Calculated properties

According to vdW-DF-cx, monoclinic Ba<sub>2</sub>PdPtH<sub>8</sub> (space group C2/m) has a volume of 14 Å³/atom. At the EAM (force field) level, tetragonal Co<sub>2</sub>AuCu (space group P4/mmm) (remark: doubtful: it relaxed to a cell whose proportions differ from the given one's by over 8%) shows a volume of 13 Å³/atom. At the DFT-r2SCAN level, rhombohedral ordered Hg<sub>0.8</sub>Zn<sub>0.2</sub>S<sub>0.8</sub>Se<sub>0.2</sub> (space group R3m) shows a volume of 25 Å³/atom. At the DFT-r2SCAN level, monoclinic Au<sub>5</sub>Zn (space group P2/m) shows a volume of 17 Å³/atom. According to PET-MAD-S 1.6 (machine-learned potential), orthorhombic B<sub>5</sub>N<sub>2</sub>As<sub>3</sub> (space group Imm2) has a volume of 10 Å³/atom. At the DFT-PBEsol level, B3 beryllium sulfide (under biaxial strain of -1% in the (111) plane) shows a volume of 14 Å³/atom. At the DFT-r2SCAN level, orthorhombic Li<sub>2</sub>AgAuZrS<sub>4</sub> (space group I222) shows a volume of 22 Å³/atom. According to r2SCAN-L, NbWSiC3 (space group P3m1) (+0.8% biaxial strain in the (10-10) plane) has a volume of 13 Å³/atom. According to DFT-r2SCAN, tetragonal Ba<sub>4</sub>AsTe<sub>2</sub>I (space group I4/mmm) has a volume of 43 Å³/atom. According to DFT-r2SCAN, tetragonal K<sub>2</sub>SrMgBi<sub>2</sub> (space group P-4m2) has a volume of 39 Å³/atom. According to HISS, orthorhombic Cu<sub>2</sub>In (space group Cmcm) has a volume of 15 Å³/atom. At the r2SCAN+D3(BJ) level, rhombohedral CsRbSrSe<sub>2</sub>O<sub>8</sub> (space group R3m) shows a volume of 17 Å³/atom. At the DFT-HSE06 level, tetragonal ZnMg<sub>2</sub> (space group I4/mcm) shows a volume of 20 Å³/atom. At the DFT (LDA) level, tetragonal W<sub>3</sub>As<sub>4</sub> (space group I4/mmm) shows a volume of 16 Å³/atom. According to DFT-r2SCAN, rhombohedral Nb<sub>2</sub>AuC (space group R-3m) (under biaxial strain of +1% in the (10-10) plane) has a volume of 15 Å³/atom. Experiment gives unstrained BaRuO3 (R-3m) a volume of 13.78 Å³/atom (diffraction). According to DFT-HSE06, 9R-barium ruthenate (+0.8% [0001] uniaxial strain) has a volume of 14 Å³/atom. As measured, Bi2Pd (I4/mmm) has a volume of 24.46 Å³/atom (diffraction). According to DFT-PBEsol, β-Bi<sub>2</sub>Pd has a volume of 24 Å³/atom. At the DFT-HSE06 level, ZnCdO2 (space group P4/mmm) (+3.6% uniaxial strain along [001]) shows a volume of 12 Å³/atom. According to DFT-HSE06, Nb3AlC2 (space group P63/mmc) has a volume of 13 Å³/atom. At the HSEsol level, L12 Mn3Ge (space group Pm-3m) (remark: doubtful) shows a volume of 16 Å³/atom. At the OFR2 level, La2AuAg3 (space group Pmm2) (at 3 GPa) shows a volume of 23 Å³/atom. According to DFT-HSE06, trigonal Ga<sub>2</sub>AlAsSb<sub>2</sub> (space group P3m1) (+0.75% [0001] uniaxial strain) has a volume of 27 Å³/atom. According to r2SCAN+rVV10, rhombohedral AgNiTe<sub>2</sub> (space group R-3m) has a volume of 21 Å³/atom. At the DFT-HSE06 level, monoclinic Ta<sub>4</sub>ZrNbC<sub>2</sub>N<sub>4</sub> (space group Cm) shows a volume of 12 Å³/atom.